Simulation summary

When Ge$_6$SSe$_4$Te (P1, no. 1) is calculated with HSE06 hybrid DFT, the calculated largest gap near E$_F$ is 0.508 eV and the calculated highest occupied to lowest unoccupied eigenvalue gap is 0.508 eV. When Ba$_3$Fe$_2$InO$_9$ (P$\bar{3}$m1, no. 164) is calculated with HSE06 hybrid DFT, the N(E) within ~0.4 eV of E$_F$ is 0.099 states/eV per atom, the spin polarization around the Fermi energy is 94.32 % and the maximum atom-resolved spin moment is 3.427 μB. When the (010) surface of Sr$_3$ZnIn (Cmcm, no. 63) (thickness t = 10.8 Å) is calculated with DFT (PBEsol), the work function Φ is 2.61 eV. We ran PET-OMat-S (machine-learned potential) on Cd at the Pd position ($\mathrm{Cd_{Pd}}$) in Hf$_2$PdCu$_2$ (P4/mbm, no. 127) (1 out of 6) and found that its ΔE$_{sub}$ is 0.97 eV. When FrIBrCl (R3m, no. 160) is calculated with MS-B86bl, the calculated largest gap near E$_F$ is 2.439 eV and the calculated highest occupied to lowest unoccupied eigenvalue gap is 2.439 eV. When the (001) surface of CaCuO$_2$ (Cmcm, no. 63) (thickness t = 7.7 Å) is calculated with DFT (PBEsol), the surface energy is 0.95 J m-2. When Nb$_5$GaSn$_2$ (C2/c, no. 15) is calculated with r2SCAN meta-GGA, the atomic volume is 18.4 Å^3/atom. Experimentally, Nb5GaSn2 (I4/mcm) has a volume of 18.13 Å³/atom (diffraction). We ran r2SCAN meta-GGA on the (010) surface of NiIn$_2$ (Fddd, no. 70) (thickness t = 4.7 Å) (remark: doubtful: the k-mesh, or the interpolation on it, may be too coarse) and found that its work function Φ is 4.20 eV. We ran DFT-LDA on Ir substituting for Al (site 2 of 3) in MoAl5 (P6322) (1 in 40) and found that its N(E) within ~0.4 eV of E$_F$ is 0.289 states/eV per atom. We ran DFT (PBEsol) on BaMgAl$_2$Si (Imm2, no. 44) and found that its Debye temperature (elastic) is 379.9 K. When Ti$_3$Co$_2$Cu$_3$ (P$\bar{6}$2m, no. 189) is calculated with r2SCAN meta-GGA, the N(E) within ~0.2 eV of E$_F$ is 0.573 states/eV per atom. We ran DFT (PBEsol) on Te at the S position ($\mathrm{Te_{S}}$) (next to 1 Sn and 2 Ti) in a sheet of Hf$_2$Ti$_2$SnS$_{10}$ (1 out of 30) and found that its VBM depth below vacuum is 6.01 eV. When a neutral Nb self-interstitial in NbMo2ReS8 (#44) (24-atom supercell, referenced to the pure elements) is calculated with MS0 (remark: doubtful: it includes the strain energy of another functional's geometry), the defect formation enthalpy ΔH$_f$ is 0.88 eV. When Pd at the Cu position ($\mathrm{Pd_{Cu}}$) in chalcopyrite CuBSe$_2$ (Pd doping level: 6.25%) is calculated with DD-RSH-CAM, the calculated highest occupied to lowest unoccupied eigenvalue gap is 1.576 eV, the total magnetic moment per cell is 1 μB and the maximum atom-resolved spin moment is 0.578 μB. When FrZnI$_3$ (Cmc2$_1$, no. 36) is calculated with HSE06 hybrid DFT, the calculated minimum direct band gap is 4.161 eV. When TiCoNi$_6$ (P4/mmm, no. 123) is calculated with HSE06 hybrid DFT, the net magnetization is 0.55 μB/atom. When the (100) surface of zirconium disulfide (P2$_1$/m, no. 11) (thickness t = 9.6 Å) is calculated with HSE06 hybrid DFT, the surface energy is 0.17 J m-2. We ran HSE06 hybrid DFT on a (110) film of RuB2 (about 7 Å thick, with Al for the outermost B) and found that its work function Φ is 3.77 eV. When a neutral missing O atom ($\mathrm{v_{O}}$) (site 2 of 3) in Mg$_4$Zn$_3$O$_7$ (R3, no. 146) (28-atom supercell, referenced to the pure elements) is calculated with MACE-MPA-0 (machine-learned potential), the defect formation enthalpy ΔH$_f$ is 5.64 eV. We ran r2SCAN meta-GGA on Hg at the Al position ($\mathrm{Hg_{Al}}$) (next to 7 Al and 5 W) in W$_2$MoAl$_8$ (C2/m, no. 12) (1 out of 24) and found that its a-axis lattice constant is 9.190 Å, its b-axis lattice constant is 3.682 Å, its c lattice constant is 9.998 Å, its mean dopant–neighbour distance over the 12 closest atoms is 2.849 Å and its relative change in mean atomic volume is 1.128 %. We ran PET-OMAD-S (machine-learned potential) on a neutral Pt-on-Ge antisite in YPt2Ge (P63/mmc) (32-atom cell, from the pure elements) and found that its defect formation enthalpy ΔH$_f$ is 0.80 eV. When TlSbTeO6 (P312) is calculated with SevenNet-0 (machine-learned potential), the atomic volume is 17.3 Å^3/atom. We ran r2SCAN meta-GGA on ordered LaRuIrAs$_{1.5}$P$_{0.5}$ (C2, no. 5) and found that its heat of formation is -0.92 eV/atom. We ran DFT (PBEsol) on Sn at the Bi position ($\mathrm{Sn_{Bi}}$) in La$_2$AsBi (R$\bar{3}$m, no. 166) (1 out of 7) and found that its ΔE$_{sub}$ is 1.06 eV.